DFT results

Crystal & Symmetry & Case & Functional & Remark & Calculated electronic band gap [eV] & measured \\
\hline
As2S2Se & #166 & constrained to the Sb2S2Se lattice & DFT-LDA & - & 0.24 & unstrained As2S2Se (amorphous): optical gap 1.79 eV (298 K, glass; edge at 15% transmission, 0.178 cm thick (absorption about 8 cm-1), optical transmission) \\
AgZn2GaSe4 & #121 & +2.4% strain applied along the [110] axis & HSE & - & 1.72 & - \\
La2InSi & #123 & - & r2SCAN+D3(BJ) & - & 0.00 & - \\
L10 VIr & - & - & HSE & - & 0.00 & - \\
CaGe2As2 & C2/m & - & DFT-LDA & - & 0.00 & - \\
tetragonal SrC2 & I4/mmm & +1% biaxial strain in the (100) plane, other dimensions held & PBE0 & - & 3.66 & - \\
Tl4As3Bi & #215 & - & GAM & - & 0.00 & - \\
YInO3 & #62 & +1.6% biaxial (010) strain at constant perpendicular cell length & DD-r2SCANH & - & 5.05 & unstrained YInO3 (P63cm): band gap 3.8 eV (powder, diffuse reflectance edge) \\
VTaGe4 & C2/m & - & HSE & - & 0.00 & - \\
KLi2SbS4 & I-42m & +1.5% shear strain between [110] and [001] & DFT-LDA & - & 2.07 & - \\
In3Al2AsSb4 & #160 & - & MS0 & - & 0.00 & - \\
w-BN & - & -1% isotropic strain within the (11-20) plane & r²SCAN & - & 5.67 & unstrained BN (hexagonal, P63/mmc): band gap 5.96 eV (indirect) \\
NaIn3P2Te2 & #115 & -3% isotropic strain within the (001) plane & vdW-DF3-opt1 & doubtful: the gap is so narrow that the bands may be crossed or inverted & 0.09 & - \\
KAu2PSe4 & I222 & at 6 GPa & GGA-PBEsol & - & 0.00 & - \\
Ca2RuH6 & #225 & - & HSE & - & 3.93 & - \\
ordered Si0.5Sn0.5 & #25 & - & GW (G0W0@r2SCAN) & - & 0.87 & - \\